Formula; Symmetry; System; Theory; Remark; Result; measured
Zr2S3Te; P3m1, #156; -; vdW-DF-C09; -; atomic volume 23.2 A^3/atom; -
Ti4Fe intermetallic; I4/m, #87; at 6 GPa; PBEsol+DMFT; -; "largest paramagnetic-state d-shell local moment at long times 0.166 Bohr magnetons; largest instantaneous d-electron local moment 1.662 Bohr magnetons; mass enhancement m*/m 1.199"; -
Ge3N4; P31c; +2.4% biaxial strain in the (11-20) plane; r2SCAN; -; "unit-cell parameter a 8.329 Å; unit cell dimension c 6.082 Å; calculated density 5.084 g/cc; ⟨dNN⟩ 1.846 Å; shortest N–X distance (X in the first shell) 1.837 Å; first-shell N bond distance (max.) 1.874 Å"; "unstrained Ge3N4 (P31c): a = 8.202, c = 5.941 Å (powder); unstrained Ge3N4 (α, P31c): density = 5.25 g/cm³"
PbSn intermetallic; Pmma, #51; -; MS0; -; atomic volume 37.8 A^3/atom; -
Ba4S3Te; Pmmm, #47; -; PBEsol; -; atomic volume 34.3 A^3/atom; -
Ag3BiS2Te2; C2; -; HSE06; -; formation enthalpy -0.07 eV/atom; -
K3AgO2 (potassium silver oxide); Ibam, #72; -; r²SCAN+D3(BJ); doubtful: it includes the strain energy of another functional's geometry; formation enthalpy -1.09 eV/atom; -
Sn4STe3; R-3m, #166; -; N12; -; atomic volume 29.3 A^3/atom; -
Sc2ZnTiO6; R-3; -; LDA; -; calculated E_gap 2.91 eV; -
rutile titania; P4_2/mnm, #136; -; r²SCAN+D3(BJ)-ATM; -; atomic volume 10.3 A^3/atom; volume = 10.40 Å³/atom (diffraction)
Ba4N2ClI; R-3m; -; WC; -; calculated lowest direct bandgap 1.024 eV; -
Rb2SeCl4IBr; I4mm, #107; -; r2SCAN; -; "calculated density 3.452 g/cc; ⟨dNN⟩ 2.760 Å; unit-cell parameter a 7.489 Å; unit cell dimension c 10.27 Å; ⟨dNN⟩ for Br 2.625 Å; ⟨dNN⟩ for I 2.761 Å"; -
Ba2SrCaSe4 (barium strontium calcium selenide); P2/m, #10; -; r²SCAN+D3(BJ); -; calculated lowest direct bandgap 2.336 eV; -
Nb4Mn intermetallic; I4/m, #87; +1% biaxial strain in the (001) plane; HSE06; -; "density of states N(E) averaged over approximately EF ± 0.2 eV 0.733 states/eV per atom; strain energy 2.570 meV atom⁻¹; avg. in-plane stress (+ = tension) 2.582 GPa"; -
NiAlGe (nickel aluminum germanide); F-43m, #216; at 12 GPa; LDA; -; atomic volume 13.0 A^3/atom; -
Mo3Ni intermetallic; Pm-3n, #223; on the lattice of Ta3Ni; LDA; -; net magnetization 0.00 μ_B/atom; -
AuInAg2 intermetallic; P4mm, #99; -; PBEsol; -; atomic volume 18.2 A^3/atom; -
CaCo2SiSb; I4mm; -1.2% biaxial strain in the (001) plane; PBEsol; without LO-TO splitting; top zone-centre optical mode 405 cm^-1; -
MgCd5Se4Te2; P3m1; -; PBEsol+D3; -; atomic volume 29.4 A^3/atom; -
GaNbO4; F-43m; +1.5% uniaxial strain along [110], other dimensions held; r2SCAN; -; "strain energy 2.161 meV atom⁻¹; uniaxial stress (+ tensile, − compressive) 1.844 GPa"; -
Ta2PtAl3 intermetallic; P6_3/mmc, #194; -; HSEsol+SOC; -; atomic volume 15.1 A^3/atom; -
Ba2CaLaSb2 (barium calcium lanthanum antimonide); P-4m2, #115; on the lattice of Ba2CaScSb2; r²SCAN+SOC; -; calculated E_gap 0.00 eV; -
Ta2GaC MAX phase; -; +2.4% uniaxial strain along [1-100], other dimensions held; MACE-MPA-0 (machine-learned potential); without LO-TO splitting; top zone-centre optical mode 540 cm^-1; -
CaLaPdGa intermetallic; F-43m, #216; -; PET-OMat-S (machine-learned potential); -; atomic volume 24.8 A^3/atom; -